## monoclinic Al4SbPAs2 [Pm], neutral As(i) defect, 32-atom cell
LAK results
largest atomic spin magnetic moment: 0.183 Bohr magnetons

## rhombohedral GeTiO3 [R-3], 2D sheet, 2 layers
LDA+U results
electron affinity χ: 3.86 eV

## monoclinic HfVS4 [C2/m], neutral Hf(V) defect, 36-atom cell
PBE+D3(BJ) results
density of electronic states g(E) within roughly 0.4 eV on either side of the Fermi level: 0.424 states/eV per atom
near-EF spin polarization: 64.81 %
total magnetic moment per cell: 4.997 Bohr magnetons
largest atomic spin magnetic moment: 0.936 Bohr magnetons

## (100) monoclinic SiGe surface [C2/m], 11.9 Å film, hydrogen-capped
PBE results
electron affinity χ: 3.52 eV

## (110) cubic MgCuSn surface [F-43m], 8.7 Å film
PBEsol results
average nearest-neighbor distance ⟨dNN⟩: 2.624 Å
slab thickness between the outermost nuclei: 6.638 Å
shortest interatomic distance d_min: 2.591 Å

## tetragonal HgAl2Se4 [I4_1/amd]
MS2 results
calculated largest spacing between adjacent energy levels near the Fermi level: 0.752 eV
calculated gap between the highest occupied and lowest unoccupied levels: 0.752 eV

## cubic Co (cobalt) [Fm-3m]
r2SCAN results
atomic volume: 10.9 Å³ per atom
experiment: volume 11.17 Å³/atom (diffraction)

## (010) orthorhombic Ta2WMoSi8 surface [Cmm2], 4.0 Å film
PBE results
surface energy: 2.13 J m-2

## (010) orthorhombic Ga3As2Sb surface [Imm2], 12.5 Å film
HSE06+D3(BJ) results
ionization energy: 4.96 eV

## (100) orthorhombic Ag2PdSn surface [Pmmn], 9.2 Å film
PBE results
density of electronic states g(E) within roughly 0.2 eV on either side of the Fermi level: 0.367 states/eV per atom

## hexagonal TaNb5As6 [P-6m2], neutral V(Nb) defect (site 2 of 3), 36-atom cell, from the pure elements
r2SCAN results
defect formation enthalpy ΔHf: 4.01 eV

## rhombohedral CaAg4Bi2 [R-3m], neutral Bi(i) defect, 28-atom cell, from the pure elements
PET-MAD-S 1.6 (machine-learned potential) results
defect formation enthalpy ΔHf: 1.81 eV

## monoclinic AlGaCO [Pm]
r2SCAN+D3(BJ) results
remark: doubtful: it includes the strain energy of another functional's geometry
ΔEf: -0.96 eV atom⁻¹

## (100) tetragonal RuCuAl4 surface [P4/nmm], 4.1 Å film
r2SCAN+SOC results
workfunction: 4.44 eV

## SnSiC2 [P63mc], neutral Cu interstitial, 32-atom cell
WC results
calculated largest spacing between adjacent energy levels near the Fermi level: 1.172 eV
calculated gap between the highest occupied and lowest unoccupied levels: 0.000 eV

## hexagonal graphite (carbon), neutral O(i) defect, 36-atom cell
rev-vdW-DF2 results
max. displacement of host atoms: 0.205 Å

## (0001) α-quartz germanium oxide surface, 9.6 Å film
PBE results
electron affinity χ: 4.93 eV

## WTaS3Se [P3m1], P substituting for Se, 1 in 4
SevenNet-l3i5 (machine-learned potential) results
remark: doubtful: it includes the strain energy of another functional's geometry
substitution energy: 0.44 eV

## (110) monoclinic WMoN surface [P2/m], 9.9 Å film
MACE-MPA-0 (machine-learned potential) results
surface energy: 1.88 J m-2

## TaNbAsP [Imm2], (010) surface, 8.5 Å film
PBEsol results
remark: doubtful: it includes the strain energy of another functional's geometry
surface energy: 2.79 J m-2

## monoclinic Mo3Ag2 [C2/m]
PET-OMAD-S (machine-learned potential) results
incompressibility: 210 GPa

## monoclinic Sn2Ge2S3Te [Pm], 2D sheet, 2 layers
LDA results
calculated direct gap Eg,dir: 0.628 eV

## ilmenite LN
PBEsol results
calculated largest spacing between adjacent energy levels near the Fermi level: 3.925 eV
calculated gap between the highest occupied and lowest unoccupied levels: 3.925 eV
experiment: LiNbO3 (R3c): band gap 3.97 eV (optical absorption edge)

## α-gallia [R-3c]
PBEsol+D3(BJ) results
remark: doubtful: it includes the strain energy of another functional's geometry
ΔEf: -1.99 eV atom⁻¹
experiment: Ga2O3 (C2/m): formation enthalpy -1080 kJ/mol (298 K)